DFT results

| formula | space group | system | method | remark | result | experiment |
|---|---|---|---|---|---|---|
| (001) tetragonal LaInO surface | #129 | slab: large | the study of adsorption in HSE06+D4 (starting from r2SCAN's structures) | - | ΔE_ads(CO) at the HSE06-D4 level -1.65 eV | - |
| monoclinic Lu2WO6 | #13 | - | r²SCAN | - | shear modulus 85 GPa; Young's modulus 221 GPa | - |
| cubic Cu7AsS6 | #198 | - | r²SCAN | - | magnetic moment per atom 0.00 μ_B/atom | - |
| (100) monoclinic Cu2ZnSiTe2Se2 surface | #5 | - | r²SCAN | may be polar | surface energy per unit area 0.70 J m⁻² | - |
| orthorhombic GeAsSe | #52 | S(i) defect | r2SCAN+rVV10, against HSE06's band edges | - | donor ionization energy 1.70 eV; acceptor ionisation energy (E_A − E_V) 2.14 eV; ionization energy of the deepest defect level, measured from the nearer band edge 0.57 eV | - |
| Er2AsCl2 | P-3m1 | orbitals: As Cl Er | r2SCAN+rVV10 | 4f levels left out | IP of the freestanding monolayer 3.63 eV; vacuum level offset ΔE_vac between the two sides of an isolated layer 0.00 eV; calculated bandgap difference ΔE_g (isolated layer minus bulk crystal) 0.00 eV; E_exf per unit area 14.36 meV/Å^2; As s fraction of N(E_F) for the isolated layer 0.00 % | - |
| rhombohedral Ba2HgO3 | #166 | - | r²SCAN | - | D_calc 6.38 g/cc; decomposition energy ΔE_d (compound minus competing phases) 8 meV/atom; E_coh 4.27 eV/atom | - |
| Sr3CaO4 | Pm-3m | interstitial Zn | the study of a defect (r2SCAN, against HSE06's band edges) | - | formation energy of the defect with the Fermi level at mid-gap, under growth conditions that favour it 2.61 eV; ΔE_f of the interstitial (E_F at mid-gap, μ of the pure element) 2.58 eV | - |
| orthorhombic IrPdB | #43 | - | r²SCAN | - | average volume per atom 12.4 Å3/atom | volume = 12.26 Å³/atom (diffraction) |
| MgHg4Te5 | I-4m2 | - | HSE | - | calculated E_g (direct) 0.49 eV | - |
| cubic perovskite BaVO3 | - | - | r²SCAN | - | maximum atomic magnetic moment μ_max 0.87 μB; magnetisation μ_0M 0.19 T; unsigned degree of spin polarisation at E_F 100 %; energy by which FM order is favored over the best competing order 13 meV per magnetic atom | - |
| (10-12) hexagonal PdBi surface | #194 | - | r2SCAN+rVV10 | - | work function 4.52 eV | - |